GaAlN2 (P3m1), -2.4% biaxial strain in the (0001) plane by DFT (r2SCAN) -> energy relative to the unstrained cell 20.23 meV/atom, mean in-plane stress, positive in tension -12.43 GPa
Hg4ZnSeTe4 (R3m) by revPBE+D3(BJ) -> energy of formation -0.11 eV per atom
Mn3Co6In2Sb (P-3m1) by DFT (r2SCAN) (remark: doubtful) -> density of states within about 0.4 eV of the Fermi level 0.621 states/eV per atom
trigonal Pb2CdSeTe2 (P3m1, trigonal), under an applied pressure of 3 GPa by PET-OMAD-S (machine-learned potential) -> shear modulus (Hill average) 24.55 GPa, Young's modulus (Hill average) 64.98 GPa, elastic constant C11 87.60 GPa, elastic constant C12 41.90 GPa, elastic constant C13 51.20 GPa, elastic constant C33 88.26 GPa
trigonal Ti3VAl2C2 (P3m1, trigonal), (0001) biaxial strain, ε = +2% by DFT (r2SCAN) -> lattice constant a 3.068 Å, lattice constant c 13.43 Å, density 4.132 g/cm³, mean distance to the nearest neighbour 2.277 Å, shortest distance from Al to its first shell of neighbours 2.768 Å, longest distance from Al to its first shell of neighbours 3.068 Å
wurtzite aluminum antimonide, +2.25% biaxial strain parallel to (0001), zero out-of-plane strain by DFT-LDA -> mean electron mass 0.14 electron masses [measured: unstrained AlSb (F-43m): electron mass 0.3 m_e (mean value)]
cubic CaTiO3 (Pm-3m) by DFT (PBE) (remark: doubtful) -> hole mass (harmonic mean over directions) 1.175 m_e
tetragonal La2TiScO6 (P4/mmm, tetragonal) by DFT-LDA -> energy of formation -3.69 eV per atom
monoclinic GeSiN2O (Cc, monoclinic), (010) biaxial strain, ε = +3% by DFT (PBEsol) -> volume 13.5 Å³ per atom
orthorhombic NbAg (Cmmm, orthorhombic) by DFT (PBEsol) -> transverse speed of sound in a polycrystal 2.153 km/s, elastic Debye temperature 281.5 K
tetragonal LaNiSi (I4_1md, tetragonal) by SevenNet-0 (machine-learned potential) -> energy of formation -0.74 eV per atom
CePtIn (P-62m), +1% biaxial strain in the (0001) plane by PET-OMat-S (machine-learned potential) -> energy relative to the unstrained cell 1.294 meV/atom, mean in-plane stress, positive in tension 0.918 GPa
HgF2 (P42/mnm) by PBE+D3(BJ) (remark: doubtful) -> lattice constant c 4.135 Å, mean distance to the nearest neighbour 2.090 Å
tetragonal InAl7 (P4/mmm, tetragonal) by WC -> computed band gap 0.00 eV
hexagonal ScZn2Te3Cl (P-6m2, hexagonal) by DFT (PBEsol) -> energy of formation -0.60 eV per atom
monoclinic YSc2AlN4 (C2, monoclinic), (100) biaxial strain, ε = +1.5% by PET-MAD-S 1.6 (machine-learned potential) -> energy relative to the unstrained cell 7.195 meV/atom, mean in-plane stress, positive in tension 6.447 GPa
monoclinic In2Ga4PAs5 (Pm, monoclinic), (001) biaxial strain, ε = +1.6% by PET-MAD-S 1.6 (machine-learned potential) -> energy relative to the unstrained cell 5.281 meV/atom, mean in-plane stress, positive in tension 2.123 GPa
Sn4S5Se3 (R3m), -2.25% uniaxial strain along [1-100], other dimensions held by HSE06@PBE -> computed band gap 1.18 eV [measured: unstrained SnS1.25Se0.75 (alloy, P-3m1): optical gap 1.71 eV (300 K, piezoreflectance)]
orthorhombic SnHg2Zn2S5 (Imm2, orthorhombic) by DFT (PBE) -> mean electron mass 0.41 electron masses
LuGe2 (Cmmm), -1% biaxial strain in the (100) plane by DFT (PBEsol) -> volume 19.0 Å³ per atom
orthorhombic InGaSeTe (Fmmm, orthorhombic), +3.6% strain along the [100] axis, no transverse cell relaxation by SevenNet-0 (machine-learned potential) -> energy relative to the unstrained cell 6.624 meV/atom, uniaxial stress, positive in tension 1.975 GPa
3C-SiC (F-43m), +2.4% uniaxial strain along [001], other dimensions held by DFT-LDA -> hole mass (harmonic mean over directions) 0.506 m_e [measured: unstrained SiC (3C, F-43m): hole mass 0.45 m_e]
rock-salt mercury telluride (Fm-3m, cubic), initially in the B1 phase by rSCAN (remark: doubtful) -> energy relative to the P3121 structure -5.91 meV/atom
trigonal NbCo2 (P-3m1, trigonal) by DFT (PBE) -> volume 13.7 Å³ per atom [measured: NbCo2 (Fd-3m): volume 12.95 Å³/atom (diffraction)]
gallium nitride by DFT-LDA -> static permittivity 10.0 [measured: static permittivity 8.9 (300 K)]
rhombohedral AgLaO2 (R-3m, rhombohedral) by DFT-LDA (remark: without LO-TO splitting) -> top optical phonon 400 cm⁻¹
rhombohedral CoCu3 (R-3m, rhombohedral), (11-20) biaxial strain, ε = -4.5% by MACE-MPA-0 (machine-learned potential) -> volume 11.1 Å³ per atom
trigonal K2PtC2 (P-3m1, trigonal), uniaxial [11-20] strain of +3% by HSE06@PBE -> computed band gap 1.67 eV
hexagonal zinc telluride (P6_3/mmc, hexagonal) by DFT (PBE) -> lattice constant a 4.076 Å, lattice constant c 6.692 Å, mean distance from the Zn site to its 8 nearest neighbours 3.002 Å
PbS2 (I4/mcm), +1% biaxial strain in the (100) plane by DFT (r2SCAN) -> energy relative to the unstrained cell 0.870 meV/atom, mean in-plane stress, positive in tension 0.606 GPa
Si2GeO6 (C222), -1% biaxial strain in the (001) plane by DFT-LDA (remark: doubtful) -> hole mass (harmonic mean over directions) 2.535 m_e
c-boron nitride, (001) biaxial strain, ε = +2% by DFT (PBE) -> density 3.357 g/cm³, mean distance to the nearest neighbour 1.586 Å, shortest distance from N to its first shell of neighbours 1.586 Å, longest distance from N to its first shell of neighbours 1.586 Å, strain normal to the (001) plane -0.866 % [measured: unstrained BN (cubic, F-43m): density 3.49 g/cm³ (polycrystal, compact pressed at 2440 C, no residual graphitic BN, water immersion)]